First-principles data

BaMnS2O8 in R-3, neutral Mn interstitial, 36-atom cell
functional: DFT-r2SCAN
largest spin moment on one atom: 4.444 μB

LiF2H in P6_3/mmc, neutral fluorine-site vacancy, 32 atoms per supercell, pure elements as reference
functional: SevenNet-l3i5+D3(BJ) (machine-learned potential)
defect formation energy: 6.27 eV

Mg5La6Ag in Cmmm, neutral silver-on-lanthanum antisite defect (14-fold site), cell size N_atoms = 36
functional: DFT-r2SCAN
mean outward shift of the defect site's first shell of neighbours: -0.121 Å
largest shift of a host atom: 0.485 Å

LiYB4H16 in P-42m, neutral hydrogen-site vacancy (site 2 of 3), cell size N_atoms = 44
functional: RS-DDH
calculated gap between filled and empty levels: 3.931 eV
net spin moment of the cell: 1 μB
largest spin moment on one atom: 0.306 μB

ordered Hf0.5Ti0.5Ni (010) in P2_1/m, 7.9 Å thin film
functional: r²SCAN+rVV10
work function: 4.24 eV

Sr2AlGeAs in P-1, Si substituting for Ge, 1 in 6
functional: DFT-HSE06
lattice constant a: 4.278 Å
lattice constant b: 7.679 Å
lattice constant c: 9.466 Å
mean distance from the doped site to its 2 nearest neighbours: 2.503 Å
change in volume per atom: -0.197 %

ordered Cd0.8Hg0.2O in C2/m, chlorine-for-oxygen substitution (next to 6 Cd), on 1 of 15 sublattice sites
functional: DFT-PBEsol
density of states within about 0.4 eV of the Fermi level: 0.045 states/eV per atom

chalcostibite CuSbS2 in Pnma, Ag substituting for Sb, 1 in 8
functional: DFT-PBEsol
calculated widest gap near the Fermi level: 0.350 eV
calculated gap between filled and empty levels: 0.000 eV
experimental value: CuSbS2 (Pnma): optical gap = 1.4 eV (taken as an indirect edge, at an unstated temperature, by diffuse reflectance, on a powder)

Cs2Sr2AsSb in P4mm, neutral Sr-on-Cs antisite (14-fold site), 24-atom cell, from the pure elements
functional: AM05
remark: doubtful: it includes the strain energy of another functional's geometry
defect formation energy: 1.13 eV

Rh2AgZn3 (101) in P4/mmm, 11.5 Å thin film
functional: HISS
remark: doubtful: it includes the strain energy of another functional's geometry
surface energy: 1.79 J/m²

Sr2Au3Ga6 in P31m, neutral Ga vacancy (3-fold site), 33-atom cell, from the pure elements
functional: r²SCAN+SOC
remark: doubtful: it includes the strain energy of another functional's geometry
defect formation energy: 1.22 eV

CaMgGe (001) in Pnma, 16.6 Å thin film
functional: DFT-HSE06
surface energy: 0.88 J/m²

WTi3C4 in I4/mmm, (100) surface, 10.7 Å film
functional: DFT-HSE06
density of states within about 0.2 eV of the Fermi level: 0.217 states/eV per atom

Mg3Ir2PdIn3 (10-10) in P-62m, 13.3 Å thin film
functional: DFT-HSE06
work function: 4.11 eV

CuInGeO4 in Cc, chromium-for-germanium substitution, on 1 of 4 sublattice sites
functional: DFT-r2SCAN
remark: doubtful: differences from other cells or methods may come from unequal k-meshes, smearings or other settings
largest spin moment on one atom: 1.664 μB

L12 TiIr3, hafnium-for-titanium substitution, on 1 of 8 sublattice sites
functional: DFT-r2SCAN
remark: doubtful
substitution energy: -0.13 eV

GeO2, (001) film, about 10 Å thick, with Se for the outermost O
functional: DFT-r2SCAN
electron affinity: 4.55 eV

Ga2AlP3 in Cm, neutral Al vacancy (site 1 of 2), 36-atom cell
functional: r²SCAN+D3(BJ)
remark: doubtful: the moment doesn't fit the electron count, so bands are partly filled on this k-mesh
net spin moment of the cell: 1.556 μB
largest spin moment on one atom: 0.347 μB

Ti4Hf3C3N4 in I4mm
functional: PET-MAD-S 1.6 (machine-learned potential)
energy of formation: -1.58 eV per atom

D022 NbAl3 in I4/mmm, bismuth-for-niobium substitution, on 1 of 9 sublattice sites
functional: DFT-HSE06
substitution energy: 6.32 eV

Ca6NiAs2 (10-10) in P-62m, 13.6 Å thin film
functional: DFT-PBEsol
surface energy: 0.52 J/m²

MgLaIr2Ge2 in P-3m1
functional: DFT-PBEsol
lowest optical phonon at the zone centre (negative if imaginary): 55.19 cm⁻¹

Sr6Ga5N in R-3c, indium-for-gallium substitution (3-fold site), on 1 of 10 sublattice sites
functional: DFT-PBEsol
substitution energy: 0.01 eV

LaTa4O12 in Im-3m, antimony-for-tantalum substitution, on 1 of 8 sublattice sites
functional: vdW-DF-C09
remark: doubtful: it includes the strain energy of another functional's geometry
substitution energy: 6.83 eV